cubic BaF₂ | WC | calculated band gap: 6.85 eV [lab value: band gap = 10.5 eV]
C in Fd-3m, +2% biaxial strain in the (001) plane | HSE06@PBE | calculated band gap: 4.51 eV [lab value: unstrained C (diamond, Fd-3m): band gap = 5.4 eV (298 K)]
cubic Li₂S, (111)-plane biaxial strain: -2.4% | GW (G0W0 from PBE) | calculated band gap: 4.91 eV
zinc-blende ZnS | revPBE | calculated band gap: 2.29 eV [lab value: band gap = 3.6 eV (sphalerite)]
zinc-blende BP | GW (G0W0 from PBE) | calculated band gap: 1.96 eV [lab value: band gap = 2.0 eV (298 K)]
Li₂ICl in P4/mmm, #123 | PBE0@PBE | calculated band gap: 6.26 eV
cuprite (Cu₂O) | GW (G0W0 from LDA) | calculated band gap: 1.38 eV [lab value: band gap = 2.06 eV (cuprite)]
Sr3NBi in Pm-3m | PBE0 | calculated band gap: 1.51 eV [lab value: band gap = 0.89 eV (powder, diffuse reflectance)]
NbTaC₂ in P4/mmm, #123, superlattice, 1/1 stacking | r2SCAN | calculated band gap: 0.00 eV
cubic antiperovskite Ca₃NSb, (111)-plane biaxial strain: -2% | PBE | calculated band gap: 0.28 eV
AlMoTaTi in P4mm, #99 | PBEsol | calculated band gap: 0.00 eV
ScInGaN3 in P3m1 | BLYP | calculated band gap: 1.04 eV
B2AsBi in P-4m2 | WC | calculated band gap: 0.25 eV
Al₂GaAsSb₂ in Cm, #8 | r2SCAN | calculated band gap: 1.10 eV
BN in F4̄3m, #216, at p = 16 GPa | B3PW91 | calculated band gap: 6.39 eV [lab value: BN (zincblende, F-43m) at ambient pressure: band gap = 6.4 eV (300 K)]
TaNbAl6 in Cmmm | PBE | calculated band gap: 0.00 eV
YCaGeH in P6̄m2, #187 | PBEsol | calculated band gap: 0.00 eV
ZnMgTe₂ in P4̄m2, #115, (001)-plane biaxial strain: +1% | HSE06 | calculated band gap: 2.42 eV
α-Li₂O | HSE06@PBE | calculated band gap: 6.67 eV [lab value: band gap = 8.0 eV]
CdPbSe₂ in R3̄m, #166 | HSE06@PBE | calculated band gap: 0.78 eV
2H-SiC, at p = 1.5 GPa | HSE03 | calculated band gap: 2.96 eV [lab value: SiC (2H, P63mc) at ambient pressure: band gap = 3.2 eV]
Al₂PSb in R3m, #160 | HSE06 | calculated band gap: 1.10 eV
cubic SrCl₂, (110)-plane biaxial strain: -1% | PBE0@PBE | calculated band gap: 7.45 eV [lab value: unstrained SrCl2 (Fm-3m): band gap = 7.5 eV]
Mg₂CaP₂ in P3̄m1, #164 | PBEsol | calculated band gap: 1.26 eV